Task: estimate the PBE result for HfGeSe in P4/nmm.
Answer: shear modulus 72 GPa and elastic modulus (E) 176 GPa

Q: What does r2SCAN give for La₄B₂Cl₅ in Immm (spin polarization neglected)?
A: The shear modulus is 19.6 GPa and the elastic modulus (E) is 49.2 GPa.

Task: estimate the r²SCAN+rVV10 result for CaNdAlO₄ in P4/nmm.
Answer: shear modulus 103 GPa and elastic modulus (E) 258 GPa

Q: What does r2SCAN give for Gd₂NiIr₃Si₄ in P-4m2?
A: The shear modulus is 103 GPa and the elastic modulus (E) is 257 GPa.

Q: What does PBE give for Pd₆AlGe₂ in P-62m?
A: The shear modulus is 33 GPa and the elastic modulus (E) is 93 GPa.

Q: What does PBE give for TmIrPt in Imma?
A: The shear modulus is 84 GPa and the elastic modulus (E) is 219 GPa.

Task: estimate the PBE result for HoMo₂Ru₄Ge₂ in P4/mmm.
Answer: shear modulus 80 GPa and elastic modulus (E) 209 GPa

Task: estimate the r²SCAN+rVV10 result for K₂HgSnTe₄ in I-42m.
Answer: shear modulus 13 GPa and elastic modulus (E) 32 GPa

Q: What does r²SCAN+rVV10 give for NaPt₂AlO₆ in Cmcm?
A: The shear modulus is 38 GPa and the elastic modulus (E) is 96 GPa.

Task: estimate the r²SCAN+rVV10 result for CuAlGeSe₄ in I-4.
Answer: shear modulus 27 GPa and elastic modulus (E) 67 GPa

Task: estimate the PBE result for spinel ZnGa₂O₄ in Fd-3m.
Answer: shear modulus 77.7 GPa and elastic modulus (E) 202 GPa
As measured, it has a Young's modulus of 227 GPa (polycrystal).

Q: What does PBE give for MgAg5Ga3 in R-3c?
A: The shear modulus is 14 GPa and the elastic modulus (E) is 40 GPa.

Q: What does r2SCAN give for LaGa₂ in P6/mmm?
A: The shear modulus is 58 GPa and the elastic modulus (E) is 137 GPa.

Q: What does PBE give for anatase-type ZrO₂?
A: The shear modulus is 39 GPa and the elastic modulus (E) is 110 GPa.
Experiment gives ZrO2 (P21/c) a Young's modulus of 244 GPa (powder, compiled measurements extrapolated to zero porosity). Experiment gives ZrO2 (baddeleyite, P21/c) a shear modulus of 97 GPa.

Q: What does r2SCAN give for Sc2TiO5 in Cmcm?
A: The shear modulus is 70 GPa and the elastic modulus (E) is 185 GPa.

Q: What does PBE give for O3-NaScO2 in R-3m?
A: The shear modulus is 70 GPa and the elastic modulus (E) is 171 GPa.

Task: estimate the r²SCAN+rVV10 result for NaCaVO₄ in Cmcm.
Answer: shear modulus 38 GPa and elastic modulus (E) 99 GPa

Task: estimate the r2SCAN result for SrZnGa in P6₃/mmc.
Answer: shear modulus 22 GPa and elastic modulus (E) 55 GPa

Task: estimate the r²SCAN+rVV10 result for TlSbTe2 in R-3m.
Answer: shear modulus 17 GPa and elastic modulus (E) 44 GPa

Task: estimate the PBE result for Ca₃GdMg₄ in Im-3m.
Answer: shear modulus 19 GPa and elastic modulus (E) 46 GPa

Q: What does r2SCAN give for W₂CrB₆ in Cmcm?
A: The shear modulus is 253.3 GPa and the elastic modulus (E) is 595 GPa.

Task: estimate the r2SCAN result for La₃Au₄Sn₄ in Immm.
Answer: shear modulus 39.9 GPa and elastic modulus (E) 103 GPa

Q: What does r²SCAN+rVV10 give for RbAuS in Cmcm?
A: The shear modulus is 10 GPa and the elastic modulus (E) is 25 GPa.

Task: estimate the r2SCAN result for akimotoite (MgSiO₃) in R-3.
Answer: shear modulus 134 GPa and elastic modulus (E) 333 GPa
Experiment gives it a shear modulus of 132 GPa (single crystal, Brillouin spectroscopy at room conditions). Experiment gives MgSiO3 (phase not stated) a Young's modulus of 90 GPa (ceramic).